monoclinic ordered LaTa₀.₅Nb₀.₅O₄ (Cm), SL with (m, n) = (2, 2); DFT (r2SCAN); mean atomic volume: 13.7 A^3/atom
CoPt3 (Pm-3m); rVV10; mean atomic volume: 15.1 A^3/atom [experimental value: volume = 14.06 Å³/atom (diffraction)]